Calculated properties

| compound | case | method | lattice constant a [Å] | lattice constant b [Å] | lattice constant c [Å] | density [g/cm³] | mean distance to the nearest neighbour [Å] | shortest distance from Mg to its first shell of neighbours [Å] | expt. |
|---|---|---|---|---|---|---|---|---|---|
| olivine Mg2O4Si | at 1.5 GPa | DFT (PBEsol) | 10.14 | 5.956 | 4.750 | 3.257 | 1.759 | 2.035 | Mg2O4Si (Pnma): a = 10.213, b = 5.985, c = 4.752 Å (295 K, diffraction, on the paper's own axes); Mg2O4Si (olivine, Pnma) at ambient pressure: density 3.22 g/cm³ |